* Li3Ga2 (0001) surface (R-3m), 9.2 Å thick film: DFT (PBEsol) mean NN distance 2.585 Å, film thickness (nucleus to nucleus) 7.806 Å, minimum nearest-neighbour distance 2.480 Å
* CdCl2-type CdBr2 (R-3m), sheet, 1 layer: PBE+D3 electron affinity (EA) 3.97 eV
* MnRuP2 (P21/m): DFT (PBE) (remark: doubtful: it includes the strain energy of another functional's geometry) heat of formation -0.57 eV per atom
* 2H-SiC (10-10) surface, H-capped slab of thickness 8.0 Å: HSE06@PBE valence band maximum below the vacuum level 5.57 eV
* PbFCl-type SrFBr (100) surface, 6.3 Å thick film: revPBE (remark: doubtful: it includes the strain energy of another functional's geometry) γ_surf 0.31 J m⁻²
* SnGeSTe (11-20) surface (R3m), 8.2 Å thick film: HSE06 hybrid DFT valence band maximum below the vacuum level 4.90 eV
* LaAlO3 (Imma), neutral oxygen self-interstitial (O(i)), relative to the pure elements, supercell of 40 atoms: DFT (PBEsol) ΔEf 2.39 eV
* BiSb3Te6, sheet: LAK electron affinity (EA) 4.00 eV
* MnCoFe4O8 (F-43m): SevenNet-0 (machine-learned potential) arithmetic mean of the Voigt and Reuss shear moduli 40.38 GPa, Young's modulus (Voigt–Reuss–Hill average) 106.1 GPa, maximum phonon frequency at Γ (simulation cell) 579.0 cm^-1, energy of mixing ΔE_mix (reference states: CoFe2O4 and MnFe2O4, both in space group Fd-3m) 0.045 meV/atom, VRH Poisson's ratio 0.314, longitudinal wave velocity of the polycrystalline aggregate 5.545 km s⁻¹
* MgCdSn2O6 (Pmc21): r2SCAN meta-GGA (remark: doubtful: it includes the strain energy of another functional's geometry) heat of formation -1.98 eV per atom
* WMo3N4 (P-3m1), phosphorus-on-nitrogen substitution (PN) (next to 6 Mo), 1 of 16 replaced: DFT (PBEsol) ΔE_sub 1.97 eV
* ZrRuP (P31m), neutral ruthenium-on-phosphorus antisite defect (RuP) (next to 6 Ru and 3 Zr), relative to the pure elements, supercell of 27 atoms: MACE-MPA-0 (machine-learned potential) ΔEf 2.73 eV
* CdZnO2 (010) surface (Cm), 8.5 Å thick film: r2SCAN meta-GGA mean NN distance 1.988 Å, film thickness (nucleus to nucleus) 7.128 Å, minimum nearest-neighbour distance 1.875 Å
* La3SiI5 (001) surface (P-1), 9.1 Å thick film: DFT (PBEsol) computed band gap 0.48 eV
* GaAl4P5 (I-4), (100) surface, 13.0 Å film: DFT (PBE) valence band maximum below the vacuum level 5.54 eV
* Rh2S3 (0001) surface (R-3c), 7.9 Å thick film: DFT (PBE) γ_surf 0.98 J m⁻²
* 3C-AlN (110) surface, 7.7 Å thick film: r2SCAN meta-GGA valence band maximum below the vacuum level 5.71 eV [experiment: AlN (P63mc): ionisation energy 9.5 eV (air-exposed epitaxial film, unchanged after sputter and anneal, synchrotron ARUPS)]
* Zn2PBr (P3m1), isolated sheet, layer count 2: PBE+D3(BJ) cleavage energy Ecl 0.32 J m⁻²
* BaGeF6 (11-20) surface (R-3m), 11.2 Å thick film: DFT (PBE) γ_surf 0.21 J m⁻²
* In2GaAs3 (100) surface (I-4m2), 8.4 Å thick film: HSE03 computed band gap 1.38 eV
* CaBi2 (001) surface (Cmcm), 6.8 Å thick film: PBEsol+D3(BJ) WF 3.89 eV
* CaAlGa3O7 (P1): DFT (PBE) density ρ 3.921 g/cc, mean NN distance 1.855 Å, unit-cell edge length a 5.634 Å, b 8.014 Å, unit-cell parameter c 8.042 Å, average bond length from Ga to its 4 closest atoms 1.869 Å
* In2Al2P3As (Cmm2): GFN1-xTB (tight binding) arithmetic mean of the Voigt and Reuss shear moduli 23.16 GPa, Young's modulus (Voigt–Reuss–Hill average) 62.37 GPa, VRH Poisson's ratio 0.346, Vickers hardness predicted by an empirical model 3.497 GPa, longitudinal wave velocity of the polycrystalline aggregate 4.992 km s⁻¹, transverse sound velocity vt of the polycrystalline aggregate 2.421 km s⁻¹
* GeSi3O8 (Immm): MACE-MPA-0 (machine-learned potential) V/N 8.5 Å³/atom
* ScAlO3 (001) surface (C2/m), 6.4 Å thick film: SevenNet-0 (machine-learned potential) γ_surf 0.85 J m⁻²
* CoNiGeSi (Pmm2): DFT (PBE) V/N 12.3 Å³/atom
* Ca2Au2Pb (P4/mbm): DFT-LDA average DOS within approximately ±0.2 eV of the Fermi level 0.396 states/eV per atom
* YAlO3 (R-3c): rSCAN computed band gap 5.74 eV
* rutile-type IrO2: DFT (PBEsol) V/N 10.6 Å³/atom [experiment: volume 10.68 Å³/atom (diffraction)]
* PbBr2 (Cmce), isolated sheet, layer count 1: LAK electron affinity (EA) 3.98 eV
* Nb3CP2 (R32), neutral phosphorus vacancy (VP), relative to the pure elements, supercell of 24 atoms: MACE-MPA-0 (machine-learned potential) ΔEf 2.73 eV
* TaWC (P3m1), boron-on-carbon substitution (BC), 1 of 9 replaced: SCAN (remark: doubtful: it includes the strain energy of another functional's geometry) ΔE_sub -0.09 eV